First-principles data

At the r2SCAN+rVV10 level, Bi3BrI [C2/m] shows a volume per atom of 37.0 A^3/atom.

At the r2SCAN level, LaGeSbO6 [P312] shows a volume per atom of 13.3 A^3/atom.

According to r2SCAN+rVV10, CaGaMgN [Pmmn] has a volume per atom of 18.2 A^3/atom.

According to r2SCAN+rVV10, MnSe2 [Pnnm] has a volume per atom of 21.9 A^3/atom. When MnSe2 (Pa-3) is measured, the volume is 22.02 Å³/atom (diffraction).

At the r2SCAN level, MgO6Sr2Te [R-3] shows a volume per atom of 12.4 A^3/atom.

At the r2SCAN level, Co2NaO4Zn [Imma] shows a volume per atom of 9.4 A^3/atom.

According to r2SCAN+rVV10, AcBr4I2La [Pm] has a volume per atom of 34.8 A^3/atom.

At the HSE06 level, O6TeY2 [P321] shows a volume per atom of 13.6 A^3/atom. Measurements on O6TeY2 (P212121) find a volume of 13.08 Å³/atom (293 K, diffraction).

According to HSE06, F4Li7NbO4 [Fmm2] has a volume per atom of 8.5 A^3/atom.

According to r2SCAN+rVV10, BiSn2Se3Br [Cm] has a volume per atom of 30.9 A^3/atom.

According to r2SCAN+rVV10, AgTe2 [P-3m1] has a volume per atom of 26.6 A^3/atom.

According to r2SCAN, TiAu2 [I4/mmm] has a volume per atom of 16.9 A^3/atom. Measurements on it find a volume of 16.74 Å³/atom (diffraction).